Calculated properties

We ran r2SCAN on VCoGa2 [Pnma] and found that its mean atomic volume is 14 A^3/atom.
In the lab, RbMnZrF7 (P21/m) shows a volume of 15.07 Å³/atom (293 K, diffraction). We ran r²SCAN+U+rVV10 on RbMnZrF7 [C2/m] and found that its mean atomic volume is 15 A^3/atom.
We ran HSE06 on Na2ZnNb4O8 [R-3m] and found that its mean atomic volume is 11 A^3/atom.
We ran r2SCAN on Cu2Be9SnTe12 [P-42m] and found that its mean atomic volume is 24 A^3/atom.
Measurements on SiSe2 (Ibam) find a volume of 28.28 Å³/atom (diffraction). We ran r2SCAN on SiSe2 [I-4] and found that its mean atomic volume is 45 A^3/atom.
We ran r2SCAN on MgGa2GeN4 [Cmc2_1] and found that its mean atomic volume is 12 A^3/atom.
When NaGaSe2 [I-42d] is calculated with r²SCANh, the mean atomic volume is 26 A^3/atom.
We ran r²SCAN+rVV10 on Ge3W4Te8I6 [P312] and found that its mean atomic volume is 31 A^3/atom.
When Rb9In4As7 [Cmce] is calculated with r²SCAN+rVV10, the mean atomic volume is 34 A^3/atom.
We ran r2SCAN on HgBe2Te3 [Imm2] and found that its mean atomic volume is 26 A^3/atom.
When Be4AsTe3 [I-42m] is calculated with r²SCAN+rVV10, the mean atomic volume is 21 A^3/atom.
We ran r²SCAN+rVV10 on CsBaAsSe4 [Pnma] and found that its mean atomic volume is 33 A^3/atom.
We ran r2SCAN on Ag2CdGeS4 [P-42m] and found that its mean atomic volume is 23 A^3/atom.
When skutterudite LaFe3CoSb12 [R-3] is calculated with r2SCAN, the mean atomic volume is 22 A^3/atom.
We ran r²SCAN+rVV10 on TiWO4 [Cmmm] and found that its mean atomic volume is 11 A^3/atom.
When Pb3MoO6 [P21/m] is calculated with HSE06, the mean atomic volume is 19 A^3/atom.
We ran r²SCAN+rVV10 on Hg2PoSe [I-42d] and found that its mean atomic volume is 33 A^3/atom.
When (NF3)(CF4) [Cm] is calculated with r²SCAN+rVV10, the mean atomic volume is 13 A^3/atom.
We ran PBEsol on KNa8V3O3S9 [Cc] and found that its mean atomic volume is 22 A^3/atom.
We ran HSE06+D3 on boron monoselenide [R3m] and found that its mean atomic volume is 15 A^3/atom.
We ran r²SCAN+U on Cr3(P2O7)2 [P-1] and found that its mean atomic volume is 11 A^3/atom.
When As4S4 (P21/c) is measured, the volume is 24.94 Å³/atom (293 K, diffraction). When arsenic(II) sulfide [P2_1/c] is calculated with HSE06+D3, the mean atomic volume is 23 A^3/atom.
When NaLi4F5 [R-3m] is calculated with r2SCAN, the mean atomic volume is 9 A^3/atom.
When Hf3C2N [I4/mmm] is calculated with r2SCAN, the mean atomic volume is 12 A^3/atom.